DFT results

[vdW-DF3-opt2] Cs2RbAgF4 [Immm] (remark: doubtful: the cell and its end members may not have kept one structure): energy of mixing from Cs3AgF4 and Rb3AgF4 in the Immm structure = 16.65 meV/atom
[DFT (PBEsol)] cubic HfNi5 [F-43m, No. 216]: formation energy = -0.35 eV/atom
[DFT (r2SCAN)] tetragonal ordered Zn0.5Cd0.5At2 [I-4, No. 82], 1/1 superlattice: mean electronic relative permittivity = 4.762, long-wavelength refractive index (mean over directions) = 2.182, birefringence (extraordinary less ordinary index) = 0.045
[r2SCAN+D3(BJ)] trigonal Sc2H2IBr3 [P3m1, No. 156]: hole mass (harmonic mean over directions) = 1.209 m_e
[DFT (PBEsol)] trigonal Ga3P2As [P3m1, No. 156], -1.5% (0001) biaxial strain: volume = 20.4 Å³/atom
[PET-OMAD-S+D3(BJ) (machine-learned potential)] Ba6ZrSe5S3 [Fmm2]: formation energy = -1.95 eV/atom
[optB88-vdW] orthorhombic Pd2Si [Immm, No. 71]: volume = 14.5 Å³/atom; vs measured: Pd2Si (P-62m): volume = 13.94 Å³/atom (diffraction)
[PET-OMAD-S (machine-learned potential)] fluorite-type PbF2: volume = 17.1 Å³/atom; vs measured: volume = 17.38 Å³/atom (diffraction)